DFT results

B1 CaSe
functional: PBE+D3
lattice parameter a: 5.870 Å
experiment: a = 5.91 Å (host lattice for dilute Eu2+ doping)

alpha-Sm (space group R-3m)
functional: r²SCAN0
remark: 4f moments left out
net spin moment: 0.0 Bohr magnetons per atom

spinel CdCr2Se4
functional: AM05
lattice parameter a: 10.701 Å
experiment: a = 10.745 Å (spinel)

CaMn2O4 (space group Pbcm)
functional: revPBE+D3
heat of formation: -2.1 eV atom⁻¹

Re2Al (space group I4/mmm)
functional: r²SCAN+D4
heat of formation: -0.3 eV atom⁻¹

bixbyite O3Sc2, on the r2SCAN structure
functional: r²SCAN with independent particles and HSE06's gap, at 589 nm
refraction index: 2.01
birefringence: 0.000
experiment: refractive index = 1.9943 (single crystal, at 589.3 nm, small-prism refractometry)

dimorphite (As4S3) (space group Pnma)
functional: HSEsol
calculated band gap: 2.8 eV

Bi2MnTe4 (space group R-3m)
functional: DFT-PBE
remark: in its own antiferromagnetic order
net spin moment: 0.0 Bohr magnetons per atom

B2 AlRu (space group Pm-3m)
functional: rVV10
elastic constant C33: 309 GPa
elastic constant C44: 121 GPa
elastic constant C66: 121 GPa

fluorite O2Th
functional: DFT-r2SCAN
calculated smallest direct gap: 4.99 eV
experiment: band gap = 5.4 eV (fluorite (cubic), single crystal, spectroscopic ellipsometry)

CuF (space group F-43m)
functional: revPBE
lattice parameter a: 4.959 Å

A15 GaV3 (space group Pm-3n)
functional: BLYP
net spin moment: 0.1 Bohr magnetons per atom

rock-salt CaO (space group Fm-3m), on the r2SCAN structure
functional: an optimally tuned hybrid
calculated band gap: 6.4 eV
experiment: band gap = 6.9 eV (rocksalt)

Cl3V (space group R-3)
functional: revPBE
remark: it relaxed far from the starting structure
heat of formation: -1.2 eV atom⁻¹
experiment: formation enthalpy = -580.7 kJ/mol (298 K)

EuF2 (space group Fm-3m)
functional: DFT-r2SCAN
lattice parameter a: 5.807 Å
experiment: a = 5.8 Å (fluorite, 298 K)

hexagonal Laves phase Os2Y
functional: B3LYP
heat of formation: -0.4 eV atom⁻¹
experiment: formation enthalpy = -74.4 kJ/mol, or -0.257 eV/atom (powder, direct synthesis calorimetry at 1473 K)

KP3Si2 (space group C2/c), on the r2SCAN structure
functional: DD-r²SCANH
calculated smallest direct gap: 2.03 eV

rock-salt BaS (space group Fm-3m)
functional: RPBE
lattice parameter a: 6.513 Å
experiment: a = 6.39 Å (rock salt)

Cs2HgSe2 (space group Pbam)
functional: optB88-vdW
lattice parameter a: 8.281 Å
unit cell dimension b: 10.303 Å
cell length c: 4.760 Å
experiment: a = 8.185, b = 10.33, c = 4.711 Å (single crystal, 100 K, single-crystal X-ray diffraction, on the paper's own axes)

melilite-type CdGe2OS6Sr2, on the r2SCAN structure
functional: CAM-B3LYP
calculated smallest direct gap: 6.47 eV
experiment: band gap = 3.13 eV (tetragonal)

Ba2InSbSe5 (space group Cmc2_1)
functional: HSEsol
atomic volume: 29 A^3/atom
experiment: volume = 29.56 Å³/atom (153 K, diffraction)

ISbTe (space group C2/m)
functional: revPBE
remark: it relaxed far from the starting structure
heat of formation: -0.2 eV atom⁻¹
experiment: formation enthalpy = -55.9 kJ/mol, or -0.193 eV per atom (at 298 K, by electromotive force measurements)

Nb2S11Tl4 (space group P-1), on the r2SCAN+rVV10 structure
functional: r²SCAN0
calculated smallest direct gap: 2.73 eV

Ba3Ho2P4S16 (space group Pbcn)
functional: DFT-PBE
remark: 4f levels left out
calculated smallest direct gap: 2.39 eV